DFT results

[GGA-PBEsol] Ca3NiVO6 (R-3c, no. 167) (remark: doubtful): atomic volume = 11 Å3/atom
[rVV10] hexagonal Sb2Te (P-3m1, no. 164), +1.5% uniaxial strain along [11-20]: atomic volume = 34 Å3/atom
[r2SCAN meta-GGA] BaMnOsO6 (P312, no. 149), -4.5% biaxial strain in the (0001) plane: atomic volume = 14 Å3/atom
[PET-OMat-S (machine-learned potential)] Ti3MoCo4 (R-3m, no. 166): atomic volume = 13 Å3/atom
[r2SCAN+rVV10] Ti2NbSiGe5 (C2), at 4 GPa: atomic volume = 15 Å3/atom
[r2SCAN+rVV10] Nb2CoCu (I4/mmm, no. 139), -1.5% uniaxial strain along [110]: atomic volume = 14 Å3/atom
[HSE06+D3] SeO2Cl2 (Fdd2, no. 43) (remark: doubtful: it relaxed to a cell whose proportions differ from the given one's by over 8%): atomic volume = 24 Å3/atom
[HSE12s] Hg7Cu (Fmmm): atomic volume = 23 Å3/atom
[DFT-LDA] Mn2RuAuSb2 (P-4m2, no. 115), +3% uniaxial strain along [110]: atomic volume = 19 Å3/atom
[PET-OMat-S (machine-learned potential)] TaMoCN (P3m1, no. 156): atomic volume = 11 Å3/atom
[PET-MAD-S 1.6 (machine-learned potential)] InAl3N2As2 (Cm, no. 8), at 3 GPa: atomic volume = 17 Å3/atom
[r2SCAN+rVV10] V5Ge (P-62m): atomic volume = 13 Å3/atom
[GGA-PBEsol] Ru6Al5Sn (Cmmm, no. 65): atomic volume = 14 Å3/atom
[r2SCAN+rVV10] MoSn3S4Se4 (Pm, no. 6): atomic volume = 24 Å3/atom
[PET-OMAD-S (machine-learned potential)] ilmenite CdTiO3, at 6 GPa: atomic volume = 11 Å3/atom; vs expt.: CdTiO3 (R-3) at ambient pressure: volume = 11.85 Å³/atom (diffraction)
[r2SCAN meta-GGA] Y6As2SbBi3 (C2/m, no. 12), -4.5% uniaxial strain along [100]: atomic volume = 28 Å3/atom